Computed values

1. Al4CuNiPt2 in Cmmm: r²SCAN electronic density of states near the Fermi level (within about 0.2 eV) 0.278 states/eV per atom
2. Ag2Al2SSe2Te in C2, +1% biaxial strain parallel to (001), zero out-of-plane strain: GGA-PBEsol lowest zone-center optical phonon frequency (negative if imaginary) 29.78 cm⁻¹
3. GeSeTe in C2/m: r²SCAN+rVV10 (remark: without LO-TO splitting) highest Γ-point phonon frequency 228 cm⁻¹
4. Zn2Cu in P4/nmm: vdW-DF-cx theoretical band-gap energy 0.00 eV
5. AlC4Hf2Nb in Pmmm: GGA-PBEsol volume 11.4 Å3/atom
6. eta-Hf3N2 in R-3m, at 4.5 GPa: HSE06 electronic density of states near the Fermi level (within about 0.2 eV) 0.201 states/eV per atom
7. rock-salt CZr, +1% [111] uniaxial strain: CHGNet 0.3.0 (machine-learned potential) lowest zone-center optical phonon frequency (negative if imaginary) 248.3 cm⁻¹
8. AlCu in Pnma: r²SCAN-L volume 13.9 Å3/atom; vs experimental value: AlCu (C2/m): volume 14.03 Å³/atom (diffraction)
9. CoIr2V3 in C2/m: r²SCAN+rVV10 ΔEf -0.38 eV atom⁻¹
10. GaGeN2Ti4 in P-6m2: SOGGA11 electronic density of states near the Fermi level (within about 0.2 eV) 0.546 states/eV per atom
11. B5N3PAs in Imm2, +4.5% biaxial strain in the (100) plane, other dimensions held: HSE06 theoretical band-gap energy 1.08 eV
12. Ga2InN4Y in P3m1: r²SCAN+SOC theoretical band-gap energy 1.15 eV
13. Sc2O2S in P-3m1: TASK theoretical band-gap energy 3.01 eV
14. CuInNiPd in I-4m2: LDA volume 13.5 Å3/atom
15. c-Zr3N4 in I-43d, -0.5% biaxial strain in the (110) plane: PET-OMat-S (machine-learned potential) strain energy 0.704 meV/atom, average in-plane normal stress (+ tensile, − compressive) -1.990 GPa
16. Heusler InPd2Ti: rVV10 electronic density of states near the Fermi level (within about 0.2 eV) 0.887 states/eV per atom, Fermi-surface average of vF 3.040 10⁵ m/s, shear modulus (VRH average) 28.87 GPa, Young's modulus E in the Hill approximation 81.04 GPa, elastic modulus C11 151.0 GPa, elastic modulus C12 134.1 GPa
17. FeInMn2 in F-43m, lattice fixed to that of Mn2FeAl: PET-OMat-S (machine-learned potential) (remark: without LO-TO splitting) highest Γ-point phonon frequency 327 cm⁻¹
18. LaO8Ta2Y in P2: vdW-DF-cx theoretical minimum direct band gap 4.142 eV
19. Al2Mg2SeTe4 in P-3m1, +1% [1-100] uniaxial strain: r²SCAN+D3(BJ) (remark: without LO-TO splitting) highest Γ-point phonon frequency 416 cm⁻¹
20. Cl5Cs2ISi in I4mm: r²SCAN crystal density 3.361 g cm⁻³, mean nearest-neighbor separation 2.613 Å, cell length a 7.647 Å, c-axis lattice parameter 10.11 Å, mean Si-site bond distance (CN = 5) 2.224 Å
21. MnOs2Sc2Sn in P-3m1: GGA-PBEsol vt (polycrystal) 2.644 km s⁻¹, Debye temperature ΘD from the average sound velocity 346.7 K
22. ZnGeO3 in R-3, on the lattice of ZnSnO3: GGA-PBEsol (remark: doubtful) static k value 58.6
23. CsCl-type KH in Pm-3m, +2.4% biaxial strain in the (001) plane: PBE0 volume 20.5 Å3/atom; vs experimental value: unstrained KH (Fm-3m): volume 23.15 Å³/atom (diffraction)
24. NaScTe2 in R3m: HSE06 crystal density 4.179 g cm⁻³, mean nearest-neighbor separation 2.953 Å, cell length a 4.245 Å, c-axis lattice parameter 24.69 Å, mean Na-site bond distance (CN = 5) 3.210 Å
25. CuLa4Ru in Cmmm: GGA-PBEsol electronic density of states near the Fermi level (within about 0.2 eV) 1.178 states/eV per atom, directionally averaged bare plasma frequency 2.931 eV, ⟨ρλ⟩ (orientational average) 17.01 10⁻¹⁶ Ω m²
26. Hg2Se3TeZn2 in C2: Stillinger-Weber (force field) shear modulus (VRH average) 23.89 GPa, Young's modulus E in the Hill approximation 63.20 GPa, Voigt-Reuss-Hill Poisson ratio ν_VRH 0.323, isotropic aggregate VP 3.620 km s⁻¹, vt (polycrystal) 1.853 km s⁻¹, Debye temperature ΘD from the average sound velocity 206.7 K
27. Cu2GeHgS2Te2 in C2, (010) biaxial strain, ε = +2%: GGA-PBEsol volume 23.7 Å3/atom
28. MnS2 in P-3m1: rVV10 (remark: without LO-TO splitting) highest Γ-point phonon frequency 340 cm⁻¹; vs experimental value: MnS2 (pyrite, Pa-3): highest zone-centre phonon 480 cm⁻¹ (powder, Raman scattering in diamond anvil cell)
29. O2Zr in Pca21, +3.6% [001]/[010] shear strain: ωB97X theoretical minimum direct band gap 10.88 eV; vs experimental value: unstrained O2Zr (monoclinic, P21/c): smallest direct gap 5.3 eV (electron energy loss spectroscopy)
30. CuHfSc2 in P4/mmm: LDA volume 18.5 Å3/atom
31. wurtzite GaN in P63mc: r²SCAN (remark: without LO-TO splitting) highest Γ-point phonon frequency 697 cm⁻¹; vs experimental value: highest zone-centre phonon 692 cm⁻¹ (300 K, inelastic x-ray scattering)
32. AuLiNb in Cmme, at 9 GPa: r²SCAN electronic density of states near the Fermi level (within about 0.2 eV) 0.490 states/eV per atom